First-principles data

With WC, we obtain for the (10-10) surface of Ni2Ge3 in P-3m1 (3.5 Å film) a calculated band gap of 0.00 eV.
Calculations on the (001) surface of rutile TiO2 in P42/mnm (5.8 Å film) with DFT (PBE) yield an E_vac − E_CBM of 4.03 eV. Measurements on TiO2 (rutile, P42/mnm) find an electron affinity of 4 eV (single crystal, vacuum-reduced n-type, derived using Au work function 4.9 eV, Au Schottky barrier height).
Calculations on Hf6C5 in C2/m with DFT (PBE) yield an average DOS within approximately ±0.4 eV of the Fermi level of 0.230 states/eV per atom, a G_VRH of 158.4 GPa, a Young's modulus (Voigt–Reuss–Hill average) of 377.1 GPa, a νH of 0.191, an aggregate compressional wave velocity VP of 5.769 km/s and an aggregate shear-wave velocity VS of 3.567 km/s.
Calculations on Si3CSn2 in Imm2 with PET-OMAD-S (machine-learned potential) yield a mean atomic volume of 20.3 Å³/atom.
Calculations on Ca3Hf4O12Sn in Im-3 with DFT (PBEsol) yield a density of 7.336 g/cc, a nearest-neighbor distance averaged over all atoms of 2.151 Å, a cell length a of 8.033 Å and an average distance from Ca to its 4 nearest neighbors of 2.324 Å.
With DFT-LDA, we obtain for Ni3Pd in Pmmm a total magnetic moment per atom of 0.55 μB/atom. When Ni0.75Pd0.25 (alloy, Fm-3m) is measured, the saturation moment per atom is 0.59 μB.
With WC, we obtain for Cd4HgS6Zn in Pm (remark: doubtful: it includes the strain energy of another functional's geometry) a mixing enthalpy with respect to Pm Cd5HgS6 and Pm Zn5HgS6 of 6.626 meV atom⁻¹.
Calculations on a CCrMoN(11-20) slab in P3m1 (slab thickness = 5.6 Å) with DFT (PBE) (remark: doubtful) yield a specific surface energy of 2.27 J m-2.
With r2SCAN meta-GGA, we obtain for a (111)-oriented slab of aluminum (about 9 Å thick, with indium in place of the outermost aluminum) a nearest-neighbor distance averaged over all atoms of 2.825 Å, a thickness t measured between outermost atomic centres of 7.851 Å and a distance from a substituent to the closest unsubstituted atom of the slab of 3.204 Å.
With MS2, we obtain for GeSiO4 in Cmmm (remark: doubtful: it includes the strain energy of another functional's geometry) a formation energy from the elements of -2.32 eV atom⁻¹.
With DFT (PBEsol), we obtain for an AlAs2Ga(11-20) slab in P3m1 (slab thickness = 8.0 Å) a VBM depth below vacuum of 5.39 eV.
Calculations on substitutional Sb on the Se site in CdS3SeZn3 in Cm (+1.6% biaxial strain in the (001) plane (indexed on the ordered cell), 1 in 4) with r²SCAN+rVV10 (remark: doubtful) yield a net spin magnetic moment per cell of 0.111 Bohr magnetons and a largest local spin magnetic moment μ_spin of 0.023 Bohr magnetons.